crystal	symmetry	system	functional	remark	result	measured
monoclinic ordered In₀.₇₅Ga₀.₂₅Se₀.₅S₀.₅	Cm	-	r²SCAN+D3(BJ)	-	V/N 24.7 Å^3/atom	-
Zr6RuAlC4	P-6m2	-	DFT (PBEsol)	-	formation energy from the elements -0.74 eV/atom	-
tetragonal AuCrSc₂C	P4/mmm	at p = 4 GPa	mBEEF	-	total magnetic moment per atom 0.48 Bohr magnetons per atom	-
orthorhombic MoTaB₂	Amm2	-	optB88-vdW	-	density of states within about 0.2 eV of the Fermi energy 0.388 states/eV per atom; ⟨vF⟩ 5.485 10⁵ m/s	-
La2InGe3Al4	Amm2	-	DFT (r2SCAN)	-	computed band gap Eg 0.00 eV	-
FeB-type hafnium monosilicide	Pnma	(100) biaxial strain, ε = +1%	HSE12s	-	V/N 17.2 Å^3/atom	unstrained HfSi (Pnma): volume 16.97 Å³/atom (diffraction)
γ-H₄NBr	P4/nmm	uniaxial strain ε = -0.75% along [100]	PBEsol+D3	without LO-TO splitting	highest optical phonon frequency at Γ 3089 cm-1	unstrained H4NBr (phase II, disordered cubic (CsCl type), P-43m): highest zone-centre phonon 3135 cm⁻¹ (single crystal, 300 K, F2 N-H stretch (nu3), highest Raman-active fundamental, Raman scattering)
orthorhombic PtIrNiV	Pmmm	-	HISS	doubtful	lowest optical-branch frequency at the BZ center (negative for an imaginary mode) 127.2 cm-1	-